hexagonal titanium arsenide (space group P-6m2), -2% (0001) biaxial strain; HSE12s (remark: without LO-TO splitting); ω_max(Γ): 265 cm^-1
LaHgBiO (space group P4/nmm); DFT (PBEsol) (remark: without LO-TO splitting); ω_max(Γ): 329 cm^-1
trigonal BiTlMgCl6 (space group P312); hybrid DFT (HSE06) (remark: without LO-TO splitting); ω_max(Γ): 266 cm^-1
orthorhombic Si2CN4 (space group Aea2); DFT (PBEsol) (remark: without LO-TO splitting); ω_max(Γ): 2307 cm^-1
cubic copper(I) nitride, +2.4% (110) biaxial strain; DFT (r2SCAN) (remark: without LO-TO splitting); ω_max(Γ): 683 cm^-1 [observed: Cu3N (cubic anti-ReO3, Pm-3m): highest zone-centre phonon 629.1 cm⁻¹ (film, FTIR reflectivity and transmissivity)]
tetragonal Cs2KBP2 (space group I4/mmm); DFT (r2SCAN) (remark: without LO-TO splitting); ω_max(Γ): 1131 cm^-1
tetragonal GaZn2YMg (space group I-4m2); DFT (PBEsol) (remark: without LO-TO splitting); ω_max(Γ): 278 cm^-1
monoclinic InAgSe2O8 (space group C2/m); SevenNet-0 (machine-learned potential) (remark: without LO-TO splitting); ω_max(Γ): 877 cm^-1
monoclinic lutetium niobate (space group P2/c); DFT (PBEsol) (remark: without LO-TO splitting); ω_max(Γ): 794 cm^-1
ZrSnO4 (space group Cmmm); hybrid DFT (HSE06) (remark: without LO-TO splitting); ω_max(Γ): 775 cm^-1
layered lithium niobite, ε = -3% along [11-20], all other strain components zero; DFT (r2SCAN) (remark: without LO-TO splitting); ω_max(Γ): 737 cm^-1
chalcopyrite zinc germanium phosphide (space group I-42d); DFT (PBEsol) (remark: without LO-TO splitting); ω_max(Γ): 386 cm^-1 [observed: highest zone-centre phonon 399 cm⁻¹ (optical phonon spectroscopy)]
rhombohedral In2YCsBr6 (space group R3); PET-OMat-S (machine-learned potential) (remark: without LO-TO splitting); ω_max(Γ): 168 cm^-1
trigonal GeBi4Te7 (space group P-3m1), -2.4% [11-20] uniaxial strain; DFT-LDA (remark: without LO-TO splitting); ω_max(Γ): 154 cm^-1
rhombohedral FeAsF6 (space group R-3); MACE-MPA-0 (machine-learned potential) (remark: not the ground state; doubtful: it relaxed to a cell whose proportions differ from the given one's by over 8%; without LO-TO splitting); ω_max(Γ): 314 cm^-1
monoclinic Al3InN2Sb2 (space group Cm); DFT (r2SCAN) (remark: without LO-TO splitting); ω_max(Γ): 823 cm^-1